DFT results

Formula & Space group & Functional & Remark & Result & measured \\
\hline
LaEuFe2O6 & Pmn2_1, #31 & HSE06 & - & formation enthalpy -2.56 eV per atom & - \\
Li2CaBeN2 & P-42_1m, #113 & r2SCAN & - & formation enthalpy -0.85 eV per atom & - \\
LiMoF4 & P-1, #2 & PBE & - & cell volume per atom 12.1 Å^3/atom & - \\
Cs3Ag2AuSb2 & C2/m, #12 & r2SCAN & - & cell volume per atom 37.6 Å^3/atom & - \\
Dy4Ni2InGe4 & C2/m, #12 & r2SCAN & - & cell volume per atom 19.6 Å^3/atom & volume = 19.69 Å³/atom (293 K, diffraction) \\
La2MnFeSi4 & Amm2, #38 & r2SCAN & the magnetic order is undecided & maximum local magnetic moment 3.30 μB; magnetisation μ_0M 0.44 T; modulus of the electron spin polarization P(E_F) 19 %; min(E_non-FM) − E_FM 0.0 meV per magnetic atom & - \\
NaAlH4 & P2_1/c, #14 & HSE06 & - & calculated E_g 4.43 eV & - \\
Mg2PtO4 & Cmmm, #65 & HSE06 & - & calculated E_g 3.70 eV & - \\